Simulation summary

HSEsol gives orthorhombic MnLi2Br4 (space group Amm2) a net spin magnetization integrated over the cell of 20 Bohr magnetons and a highest spin moment of any atom of 4.657 Bohr magnetons.
DFT (r2SCAN) gives neutral interstitial Sb (Sb_i) in hexagonal SnKSb (space group P6_3mc) (24-atom host supercell) (remark: doubtful: the moment doesn't fit the electron count, so bands are partly filled on this k-mesh) a net spin magnetization integrated over the cell of 0.544 Bohr magnetons and a highest spin moment of any atom of 0.105 Bohr magnetons.
DFT (r2SCAN) predicts that Hg-site Ag (AgHg) in rhombohedral HgK2Cs2Sb2 (space group R-3m) (sublattice concentration 1/4) has a net spin magnetization integrated over the cell of 1 Bohr magnetons and a highest spin moment of any atom of 0.139 Bohr magnetons.
PBEsol+SOC predicts that Be-site In (InBe) in wurtzite BeO (space group P6_3mc) (sublattice concentration 1/18) (remark: doubtful: the moment doesn't fit the electron count, so bands are partly filled on this k-mesh) has a net spin magnetization integrated over the cell of 0.663 Bohr magnetons, a highest spin moment of any atom of 0.187 Bohr magnetons and a largest absolute orbital contribution to an atom's magnetic moment of 0.000 Bohr magnetons.
r2SCAN+rVV10 predicts that Mg-site Ba (Ba_Mg) in rhombohedral VMgI4 (space group R-3m) (sublattice concentration 1/4) has a net spin magnetization integrated over the cell of 12 Bohr magnetons and a highest spin moment of any atom of 2.842 Bohr magnetons.
BEEF-vdW gives a neutral S vacancy defect (VS) (next to 1 Mn and 2 Sn) in monoclinic SnMn2S6 (space group C2/m) (27-atom host supercell) (remark: doubtful: the moment doesn't fit the electron count, so bands are partly filled on this k-mesh) a net spin magnetization integrated over the cell of 17.75 Bohr magnetons and a highest spin moment of any atom of 3.439 Bohr magnetons.
DFT (PBEsol) gives a neutral Fe-on-Ca antisite in Ca2FeSbO6 (space group P21/c) (40-atom cell) (remark: not the ground state) a net spin magnetization integrated over the cell of 24 Bohr magnetons and a highest spin moment of any atom of 3.837 Bohr magnetons.
r2SCAN+D3(BJ) gives a neutral Ca vacancy defect (VCa) in tetragonal CaSO4 (space group I4_1/a) (24-atom host supercell) a net spin magnetization integrated over the cell of 2 Bohr magnetons and a highest spin moment of any atom of 0.200 Bohr magnetons.
DFT (LDA) gives a neutral Li vacancy defect (VLi) in tetragonal GaLiO2 (space group I-42d) (32-atom host supercell) a net spin magnetization integrated over the cell of 1 Bohr magnetons and a highest spin moment of any atom of 0.142 Bohr magnetons.
vdW-DF-cx gives Hg-site Mn (MnHg) in cinnabar-type HgSe (space group P3_221) (sublattice concentration 1/12) a net spin magnetization integrated over the cell of 5 Bohr magnetons and a highest spin moment of any atom of 4.416 Bohr magnetons.
r2SCAN+D3(BJ) gives In-site Pt (PtIn) in InAs (sublattice concentration 1/16) (remark: doubtful: the moment doesn't fit the electron count, so bands are partly filled on this k-mesh) a net spin magnetization integrated over the cell of 1.824 Bohr magnetons and a highest spin moment of any atom of 0.482 Bohr magnetons.
r2SCAN+D4 predicts that S-site Bi (BiS) (site 8 of 8) in trigonal Zn3MgS4 (space group P3m1) (4.17% Bi substitution) has a net spin magnetization integrated over the cell of 1 Bohr magnetons and a highest spin moment of any atom of 0.230 Bohr magnetons.
hybrid DFT (HSE06) predicts that Ni-site Co (CoNi) in monoclinic NiFeSe4 (space group C2/m) (sublattice concentration 1/6) has a net spin magnetization integrated over the cell of 12.99 Bohr magnetons and a highest spin moment of any atom of 2.787 Bohr magnetons.
HLE16 predicts that Ni-site Ge (GeNi) in rhombohedral NiBa3O4 (space group R-3c) (sublattice concentration 1/4) has a net spin magnetization integrated over the cell of 6 Bohr magnetons and a highest spin moment of any atom of 1.244 Bohr magnetons.
r2SCAN+D3(BJ) gives a neutral La vacancy defect (VLa) in orthorhombic La2BaO4 (space group Cmcm) (28-atom host supercell) a net spin magnetization integrated over the cell of 3 Bohr magnetons and a highest spin moment of any atom of 0.559 Bohr magnetons.
DFT (PBEsol) predicts that Si-site B (BSi) in wadsleyite (Mg2SiO4) (sublattice concentration 1/4) has a net spin magnetization integrated over the cell of 1 Bohr magnetons and a highest spin moment of any atom of 0.288 Bohr magnetons.
DFT (PBEsol) predicts that neutral interstitial Ca (Ca_i) in hexagonal Ca5P3H (space group P6_3/mcm) (36-atom host supercell) (remark: doubtful: the moment doesn't fit the electron count, so bands are partly filled on this k-mesh) has a net spin magnetization integrated over the cell of 1.127 Bohr magnetons and a highest spin moment of any atom of 0.084 Bohr magnetons.
revPBE0 predicts that N-site Si (SiN) (site 2 of 5) in monoclinic Ga2In3N5 (space group Cm) (sublattice concentration 1/15) (remark: doubtful) has a net spin magnetization integrated over the cell of 0.500 Bohr magnetons and a highest spin moment of any atom of 0.064 Bohr magnetons.
DFT (LDA) gives Zr-site Bi (BiZr) in orthorhombic ZrBaO3 (space group Imma) (sublattice concentration 1/8) (remark: doubtful) a net spin magnetization integrated over the cell of 0.000 Bohr magnetons and a highest spin moment of any atom of 0.000 Bohr magnetons.
DFT (PBEsol) predicts that Mo-site Zr (ZrMo) in wolframite-type MoMgO4 (space group P2/c) (25% Zr substitution) has a net spin magnetization integrated over the cell of 2 Bohr magnetons and a highest spin moment of any atom of 0.300 Bohr magnetons.
DFT (LDA) predicts that W substituting for Nb in Rb2NbSeCl5 (space group I4mm) (1 in 4) has a net spin magnetization integrated over the cell of 1 Bohr magnetons and a highest spin moment of any atom of 0.796 Bohr magnetons.
DFT (PBEsol) predicts that a neutral Bi vacancy defect (VBi) in tetragonal BiBa2KO (space group P4/mmm) (40-atom host supercell) (remark: doubtful) has a net spin magnetization integrated over the cell of 0.248 Bohr magnetons and a highest spin moment of any atom of 0.004 Bohr magnetons.
PBEsol+SOC predicts that Sc-site Ti (TiSc) in rhombohedral AlScY2O6 (space group R-3) (sublattice concentration 1/4) has a net spin magnetization integrated over the cell of 0.999 Bohr magnetons, a highest spin moment of any atom of 0.748 Bohr magnetons and a largest absolute orbital contribution to an atom's magnetic moment of 0.001 Bohr magnetons.
HLE17 gives S-site P (PS) (site 3 of 4) in orthorhombic Al4BaS7 (space group Pmn2_1) (sublattice concentration 1/14) a net spin magnetization integrated over the cell of 1 Bohr magnetons and a highest spin moment of any atom of 0.415 Bohr magnetons.
r2SCAN+D3(BJ)-ATM predicts that As-site Sn (SnAs) (6-fold site) in orthorhombic CdSr2As2 (space group Cmc2_1) (sublattice concentration 1/12) has a net spin magnetization integrated over the cell of 0.998 Bohr magnetons and a highest spin moment of any atom of 0.271 Bohr magnetons.
DFT (r2SCAN) predicts that a neutral P vacancy defect (VP) (site 3 of 3) in orthorhombic AlGa7P6As2 (space group Cmm2) (32-atom host supercell) (remark: doubtful) has a net spin magnetization integrated over the cell of 0.333 Bohr magnetons and a highest spin moment of any atom of 0.044 Bohr magnetons.
hybrid DFT (HSE06) gives Ba-site La (LaBa) in cubic PbFe3Ba4O12 (space group Im-3m) (sublattice concentration 1/8) a net spin magnetization integrated over the cell of 25 Bohr magnetons and a highest spin moment of any atom of 3.764 Bohr magnetons.
DFT (LDA) predicts that Ge-site Sb (SbGe) in monoclinic ZnLi2GeS4 (space group Pc) (sublattice concentration 1/4) has a net spin magnetization integrated over the cell of 1 Bohr magnetons and a highest spin moment of any atom of 0.123 Bohr magnetons.
hybrid DFT (HSE06) gives tetragonal Fe2B (space group I4/mcm) a net spin magnetization integrated over the cell of 40.82 Bohr magnetons and a highest spin moment of any atom of 2.816 Bohr magnetons. In experiments on it, the ordered moment is 1.9 μB (tetragonal CuAl2-type, for Fe).
DFT (r2SCAN) predicts that P substituting for O (site 3 of 4) in Ba2WO5 (space group Pnma) (1 in 20) (remark: doubtful) has a net spin magnetization integrated over the cell of 0.500 Bohr magnetons and a highest spin moment of any atom of 0.246 Bohr magnetons.
r2SCAN+D3(BJ)-ATM gives O-site F (F_O) (site 1 of 4) in monoclinic VHfSi2O7 (space group C2) (sublattice concentration 1/21) a net spin magnetization integrated over the cell of 8 Bohr magnetons and a highest spin moment of any atom of 2.397 Bohr magnetons.
DFT (r2SCAN) predicts that a neutral Ta vacancy defect (VTa) in cubic Ta2ZnN4 (space group Fd-3m) (28-atom host supercell) (remark: doubtful: the moment doesn't fit the electron count, so bands are partly filled on this k-mesh) has a net spin magnetization integrated over the cell of 3.243 Bohr magnetons and a highest spin moment of any atom of 0.538 Bohr magnetons.